When triclinic Fe₃Br₂Cl₆ (P1) is calculated with r2SCAN meta-GGA, the magnetic moment is 0.55 μB/atom. We ran r2SCAN+rVV10 on BeHCl (Cmc21) (orbitals: Be Cl H) and found that its calculated band gap Eg of an isolated single layer is 6.29 eV. We ran r2SCAN0 on orthorhombic aluminum orthoborate (Pbca) and found that its heat of formation is -2.99 eV per atom. When tetragonal NaPd₂P₂ (I4/mmm) is calculated with r2SCAN meta-GGA, the magnetic moment is 0.00 μB/atom. When Nb2VGa (P42/mmc) is calculated with DFT (PBE), the calculated density is 7.80 g/cm3, the crystal binding energy relative to isolated atoms is 5.63 eV per atom and the electronic DOS g(EF) is 1.36 per eV per atom. Experimentally, Li2ZnCl4 (Fd-3m) has a volume of 19.77 Å³/atom (diffraction). We ran r2SCAN meta-GGA on Li2ZnCl4 (Fd-3m) and found that its average volume per atom is 19.6 Å³ per atom. We ran r2SCAN meta-GGA on tetragonal YNiGa₃Ge (I4mm) and found that its average volume per atom is 17.3 Å³ per atom. When tetragonal LaNiSb₂ (P4/nmm) is calculated with r2SCAN meta-GGA, the heat of formation is -0.85 eV per atom. When VO (Pbcm) (element: V) is calculated with PBEsol+U+V (U and V by linear response), the maximum local magnetic moment (PBEsol+U+V) is 2.20 μ_B. We ran HSE06 hybrid DFT on tetragonal LiAgO₂ (P4₂/mmc) and found that its calculated smallest valence-to-conduction band separation at the same k-point is 2.84 eV. We ran r2SCAN+rVV10 on tetragonal Tl₄SnTe₃ (I4/mcm) and found that its magnetic moment is 0.00 μB/atom. When trigonal BaMgTi₂O₆ (P-31m) is calculated with r2SCAN meta-GGA, the calculated band gap Eg is 3.67 eV.